{"compound": "Co3Ga", "space_group": "P63/mmc", "method": "DFT (r2SCAN)", "density of states N(E) averaged over approximately E_F ± 0.2 eV [states/eV per atom]": 1.115, "degree of spin polarisation around E_F [%]": -67.76, "largest local magnetic moment (spin contribution) [Bohr magnetons]": 1.605}
{"compound": "Ni", "system": "(111) film, about 10 Å thick, with Fe for the outermost Ni", "method": "DFT (PBE)", "density of states N(E) averaged over approximately E_F ± 0.2 eV [states/eV per atom]": 1.337, "degree of spin polarisation around E_F [%]": -61.34, "largest local magnetic moment (spin contribution) [Bohr magnetons]": 2.468}
{"compound": "trigonal AuNiPdSn", "space_group": "P3m1", "system": "(11-20) slab, 6.0 Å film", "method": "DFT (PBE)", "remark": "doubtful", "density of states N(E) averaged over approximately E_F ± 0.2 eV [states/eV per atom]": 0.775}
{"compound": "trigonal Ti2VCN2", "space_group": "P3m1", "method": "DFT (LDA)", "density of states N(E) averaged over approximately E_F ± 0.2 eV [states/eV per atom]": 0.441}
{"compound": "hexagonal BaLu2Zr", "space_group": "P-6m2", "system": "(11-20) slab, 5.2 Å film", "method": "DFT (PBE)", "density of states N(E) averaged over approximately E_F ± 0.2 eV [states/eV per atom]": 1.237}
{"compound": "TaNbC2", "space_group": "R-3m", "system": "(11-20) surface, 4.7 Å film", "method": "DFT (PBE)", "density of states N(E) averaged over approximately E_F ± 0.2 eV [states/eV per atom]": 0.561}
{"compound": "MnCu2", "space_group": "P-3m1", "method": "DFT (LDA)", "density of states N(E) averaged over approximately E_F ± 0.2 eV [states/eV per atom]": 0.979, "average v_F [10⁵ m/s]": 3.511}
{"compound": "MnP-type CrP", "space_group": "Pnma", "system": "(100) surface, 7.9 Å film", "method": "optB88-vdW", "remark": "doubtful", "density of states N(E) averaged over approximately E_F ± 0.2 eV [states/eV per atom]": 0.966}
{"compound": "orthorhombic TiSi", "space_group": "Cmmm", "system": "(100) slab, 9.1 Å film", "method": "DFT (LDA)", "remark": "doubtful", "density of states N(E) averaged over approximately E_F ± 0.2 eV [states/eV per atom]": 0.776}
{"compound": "LuSc2N3", "space_group": "P-3m1", "method": "DFT (PBEsol)", "density of states N(E) averaged over approximately E_F ± 0.2 eV [states/eV per atom]": 0.026}
{"compound": "trigonal GeSiCSn", "space_group": "P3m1", "system": "(11-20) slab, 5.6 Å film", "method": "DFT (PBEsol)", "density of states N(E) averaged over approximately E_F ± 0.2 eV [states/eV per atom]": 0.326}
{"compound": "AgNiIn", "space_group": "I4mm", "system": "(100) surface, 6.3 Å film", "method": "DFT (LDA)", "density of states N(E) averaged over approximately E_F ± 0.2 eV [states/eV per atom]": 0.593}
{"compound": "hexagonal Hf3Sb", "space_group": "P63/mmc", "system": "(0001) slab, 10.3 Å film", "method": "PBE+rVV10L", "density of states N(E) averaged over approximately E_F ± 0.2 eV [states/eV per atom]": 0.758}
{"compound": "rutile CrO2", "system": "(100) slab, 6.6 Å film", "method": "DFT (PBEsol)", "density of states N(E) averaged over approximately E_F ± 0.2 eV [states/eV per atom]": 0.409, "degree of spin polarisation around E_F [%]": 99.63, "largest local magnetic moment (spin contribution) [Bohr magnetons]": 2.325}
{"compound": "fluorite-type CoSi2", "space_group": "Fm-3m", "system": "(111) slab, 15.5 Å film", "method": "DFT (PBE)", "density of states N(E) averaged over approximately E_F ± 0.2 eV [states/eV per atom]": 0.466}
{"compound": "monoclinic WReSe4", "space_group": "Cm", "method": "optB88-vdW", "density of states N(E) averaged over approximately E_F ± 0.2 eV [states/eV per atom]": 0.385}
{"compound": "tetragonal SnCuO2", "space_group": "P4mm", "system": "sheet, 1 layer", "method": "DFT (r2SCAN)", "remark": "doubtful", "density of states N(E) averaged over approximately E_F ± 0.2 eV [states/eV per atom]": 0.235}
{"compound": "AgAl", "system": "(11-20) film, about 9 Å thick", "method": "DFT (PBE)", "remark": "doubtful", "density of states N(E) averaged over approximately E_F ± 0.2 eV [states/eV per atom]": 0.436}
{"compound": "CaN2", "system": "(100) film, about 9 Å thick, with Mg for the outermost Ca", "method": "DFT (LDA)", "density of states N(E) averaged over approximately E_F ± 0.2 eV [states/eV per atom]": 0.525}
{"compound": "tetragonal SrSnP", "space_group": "P4/nmm", "system": "(001) slab, 8.9 Å film", "method": "DFT (PBEsol)", "density of states N(E) averaged over approximately E_F ± 0.2 eV [states/eV per atom]": 0.482}
{"compound": "MnRh", "system": "(110) film, about 8 Å thick", "method": "LDA (VWN)", "density of states N(E) averaged over approximately E_F ± 0.2 eV [states/eV per atom]": 1.116, "degree of spin polarisation around E_F [%]": 34.80, "largest local magnetic moment (spin contribution) [Bohr magnetons]": 3.554}
{"compound": "hexagonal VMoN2", "space_group": "P-6m2", "system": "(11-20) slab, 6.9 Å film", "method": "DFT (PBE)", "density of states N(E) averaged over approximately E_F ± 0.2 eV [states/eV per atom]": 0.568}
{"compound": "Heusler TiAlRu2", "space_group": "Fm-3m", "system": "(110) slab, 6.4 Å film", "method": "DFT (r2SCAN)", "density of states N(E) averaged over approximately E_F ± 0.2 eV [states/eV per atom]": 0.592}
{"compound": "hexagonal close-packed Y", "system": "(11-20) slab, 7.2 Å film", "method": "DFT (PBEsol)", "density of states N(E) averaged over approximately E_F ± 0.2 eV [states/eV per atom]": 1.863}
{"compound": "tetrataenite (NiFe)", "method": "DFT (PBEsol)", "density of states N(E) averaged over approximately E_F ± 0.2 eV [states/eV per atom]": 0.626, "average v_F [10⁵ m/s]": 4.536, "degree of spin polarisation around E_F [%]": -27.58, "largest local magnetic moment (spin contribution) [Bohr magnetons]": 2.530, "experiment": "NiFe (alloy, Fm-3m): ordered moment 2.6 μB (for Fe, neutron diffuse scattering)"}
{"compound": "orthorhombic ZrTi2O", "space_group": "Cmmm", "system": "(100) slab, 11.7 Å film", "method": "DFT (PBEsol)", "density of states N(E) averaged over approximately E_F ± 0.2 eV [states/eV per atom]": 0.993}
{"compound": "MoIr", "space_group": "R-3m", "system": "(10-10) surface, 4.7 Å film", "method": "revPBE", "density of states N(E) averaged over approximately E_F ± 0.2 eV [states/eV per atom]": 0.901}
{"compound": "rocksalt TiN", "space_group": "Fm-3m", "method": "WC", "density of states N(E) averaged over approximately E_F ± 0.2 eV [states/eV per atom]": 0.421, "average v_F [10⁵ m/s]": 7.098}
{"compound": "D1a MoNi4", "system": "(110) slab, 12.2 Å film", "method": "WC", "density of states N(E) averaged over approximately E_F ± 0.2 eV [states/eV per atom]": 1.162}
{"compound": "orthorhombic HfWO4", "space_group": "Pmn21", "system": "(010) slab, 9.8 Å film", "method": "DFT (r2SCAN)", "density of states N(E) averaged over approximately E_F ± 0.2 eV [states/eV per atom]": 0.321}
{"compound": "orthorhombic CrGeTe2", "space_group": "Pnnm", "method": "DFT (PBE)", "density of states N(E) averaged over approximately E_F ± 0.2 eV [states/eV per atom]": 0.261, "degree of spin polarisation around E_F [%]": 97.91, "largest local magnetic moment (spin contribution) [Bohr magnetons]": 3.447}
{"compound": "B1 HfN", "system": "(001) slab, 9.1 Å film", "method": "PW91", "density of states N(E) averaged over approximately E_F ± 0.2 eV [states/eV per atom]": 0.445}